wurtzite-derived Zn₂PN₃, uniaxial [100] strain of +2%, laterally clamped by PET-OMat-S (machine-learned potential) => strain energy 3.922 meV atom⁻¹, uniaxial normal stress (compression negative) 5.758 GPa
rhombohedral SiCl₃ (R-3, No. 148), pressurized to 4 GPa by LAK => theoretical lowest direct band-gap energy E_dir 5.839 eV
rhombohedral HfLa₂MgO₆ (R-3, No. 148) by hybrid DFT (HSE06) => theoretical lowest direct band-gap energy E_dir 6.371 eV
orthorhombic PtV₅ (Cmmm, No. 65) by DFT-PBEsol (remark: without LO-TO splitting) => highest phonon wavenumber at q = 0 (without LO–TO splitting) 297 cm-1
NbW2Mo9 (Immm) by DFT (r2SCAN) => softest optical mode frequency at q = 0 (negative if unstable) 139.4 cm-1
tetragonal Ga₃MgSr (I-4m2, No. 119) by DFT (r2SCAN) => formation energy from the elements -0.46 eV atom⁻¹
Cu2Al3 (P-3m1), +2% uniaxial strain along [11-20], other dimensions held by PET-MAD-S 1.6 (machine-learned potential) => softest optical mode frequency at q = 0 (negative if unstable) 112.8 cm-1
tetragonal AcLiPH (P4/nmm, No. 129) by DFT (r2SCAN) => volume 18.5 Å³ per atom
InAl3AsSb3 (R3m) by DFT (LDA) => softest optical mode frequency at q = 0 (negative if unstable) 53.63 cm-1
monoclinic CdCa₂IBr₅ (Cm, No. 8), +2.4% uniaxial deformation along [010] by r2SCAN+D3(BJ) => volume 33.0 Å³ per atom
tetragonal Zr₃ScGe₂ (P-4m2, No. 115) by revTPSS (remark: doubtful: it includes the strain energy of another functional's geometry) => formation energy from the elements -0.75 eV atom⁻¹
orthorhombic LiSb₃O₄Cl₂ (Amm2, No. 38) by DD-RSH-CAM => theoretical lowest direct band-gap energy E_dir 4.038 eV
Sr2AgP (R-3m) by B1WC => theoretical E_g 1.24 eV
monoclinic Mo₅NbZr₂ (C2/m, No. 12) by MACE-MPA-0 (machine-learned potential) => bulk modulus K 204 GPa
tetragonal Ag₂LiSbS₄ (I-4, No. 82), +1% uniaxial deformation along [110] by DD-r2SCANH => theoretical lowest direct band-gap energy E_dir 2.298 eV
tetragonal Ga₂CuPd (P4/mmm, No. 123) by MACE-MPA-0 (machine-learned potential) => Hill shear modulus 11.42 GPa, Hill-averaged Young's modulus 33.01 GPa, elastic stiffness constant C11 125.9 GPa, elastic stiffness constant C12 73.94 GPa, elastic stiffness constant C13 103.4 GPa, elastic stiffness constant C33 117.4 GPa
wurtzite zinc telluride, +1.5% uniaxial deformation along [0001] by r2SCAN+D3(BJ) => strain energy 1.581 meV atom⁻¹, uniaxial normal stress (compression negative) 1.421 GPa
rhombohedral zinc sulfide (ZnS) (R3m, No. 160) by DFT-PBEsol => volume 19.2 Å³ per atom; vs observed: ZnS (8-layer polytype, P63mc): volume = 19.71 Å³/atom (diffraction)
TiPdCuGa (F-43m) by hybrid DFT (HSE06) => volume 14.2 Å³ per atom
monoclinic ordered Sc₀.₂₅In₀.₂₅Al₀.₅N (C2/m, No. 12) by vdW-DF-cx (remark: doubtful) => direction-averaged hole mass m_h (harmonic mean) 0.541 m_e
rhombohedral zirconium disulfide (ZrS₂) (R-3m, No. 166), under biaxial strain of +1% in the (0001) plane, other dimensions fixed by r2SCAN+D3(BJ) => mean distance to the closest neighbouring atom 2.572 Å, distance from sulfur to the closest atom in its first coordination shell 2.571 Å, maximum distance from S to its first-shell neighbors 2.572 Å
monoclinic OsRb₂O₂F₄ (C2/m, No. 12) by hybrid DFT (HSE06) => theoretical lowest direct band-gap energy E_dir 3.181 eV
orthorhombic vanadium monosulfide (VS) (Pnma, No. 62) by vdW-DF2 => volume 15.2 Å³ per atom; vs observed: volume = 14.11 Å³/atom (diffraction)
orthorhombic La₂InGe₃Al₄ (Amm2, No. 38) by DFT-PBEsol => volume 21.0 Å³ per atom